DFT results

MACE-MPA-0 (machine-learned potential) run on BaSrCo4O8 (P-3), -1.5% uniaxial strain along [0001] finished: average volume per atom = 14.7 Å³ per atom
vdW-DF2 run on GaSF (P3m1), at 1 GPa finished: calculated E_g = 2.47 eV
r2SCAN+D4 run on RbMg4Bi3 (P4/mmm) (remark: without LO-TO splitting) finished: highest optical phonon frequency at Γ = 263 cm^-1
GGA-PBEsol run on Mg2Sc2Cu (I4/mmm) finished: average volume per atom = 20.3 Å³ per atom
TPSS run on InSc3O6 (Cm) finished: formation enthalpy = -3.05 eV per atom
HSE06 hybrid DFT run on RuCo2GeSi2 (Amm2) (remark: doubtful) finished: formation enthalpy = -0.32 eV per atom
HISS run on Ti3TaCo4Si4 (Pmm2) finished: calculated E_g = 0.00 eV
HSE06 hybrid DFT run on LiAgAl2Se4 (I-42m) finished: average volume per atom = 23.7 Å³ per atom
HSE06+D3(BJ) run on C8H10P2 (P21/c), at 1 GPa finished: calculated direct band gap = 4.329 eV
GGA-PBEsol run on monoclinic Cu2SiS3, at 10 GPa finished: reciprocal of the direction-averaged inverse hole effective mass = 0.556 mₑ
GGA-PBEsol run on Y3ScBi4O12 (Pm) finished: CBM effective mass = 0.90 mₑ
PET-MAD-S 1.6 (machine-learned potential) run on alpha-Zn2V2O7 finished: average volume per atom = 13.1 Å³ per atom; vs lab value: Zn2V2O7 (C2/m): volume 12.71 Å³/atom (diffraction)
MN15-L run on Ag5Li3 (P4/mmm), at 3 GPa (remark: doubtful: the run may have ended in a false, metastable or unconverged electronic or spin state) finished: N(E) within ~0.2 eV of E_F = 0.317 states/eV per atom
GGA-PBEsol run on Na3LiGa4C4 (P-6m2) (remark: without LO-TO splitting) finished: highest optical phonon frequency at Γ = 723 cm^-1
r2SCAN meta-GGA run on InB6N4P3 (Imm2) finished: cell length a = 2.965 angstrom, b-axis lattice constant = 2.965 angstrom, cell parameter along the c axis = 30.27 angstrom, ρ = 4.101 g/cm^3, mean nearest-neighbour distance = 1.783 angstrom
EAM (force field) run on WAu5 (P-62m), +2.4% biaxial strain in the (0001) plane, other dimensions held finished: strain energy E_s = 20.10 meV per atom, average in-plane stress (σ_xx + σ_yy)/2 (tensile > 0) = 7.223 GPa
EV93 run on TaW3 (Immm), +3% biaxial strain in the (100) plane, other dimensions held finished: N(E) within ~0.2 eV of E_F = 0.405 states/eV per atom, average band velocity magnitude at E_F = 6.644 10⁵ m/s
GGA-PBEsol run on IrPt4Ag3 (P3m1), +1.5% biaxial strain in the (0001) plane, other dimensions held finished: N(E) within ~0.2 eV of E_F = 1.300 states/eV per atom, spin polarisation near the Fermi level = 0.97 %, strain energy E_s = 10.52 meV per atom, average in-plane stress (σ_xx + σ_yy)/2 (tensile > 0) = 6.906 GPa
r2SCAN meta-GGA run on Zr2Fe8SiGe3 (Amm2), spins ferromagnetic finished: cell length a = 3.884 angstrom, b-axis lattice constant = 10.01 angstrom, cell parameter along the c axis = 10.06 angstrom, ρ = 7.432 g/cm^3, mean nearest-neighbour distance = 2.473 angstrom
GGA-PBEsol run on SnGe3Te4 (Pmmm) finished: bulk modulus B = 53 GPa; vs lab value: SnGe3Te4 (alloy, R3m): bulk modulus 34 GPa (resonant ultrasound spectroscopy at room temperature)
r2SCAN+rVV10 run on TaPt4SSe9 (P3m1) finished: N(E) within ~0.4 eV of E_F = 0.207 states/eV per atom
DFT-LDA run on VPt2S3Se3 (Cm) finished: calculated E_g = 0.00 eV
MS1 run on Hg3HfSe2Br6 (P21/c), +1.12% shear strain between [100] and [010] finished: calculated E_g = 2.30 eV
SCAN run on Ag3Cu3Sn2 (R3m) finished: N(E) within ~0.2 eV of E_F = 0.216 states/eV per atom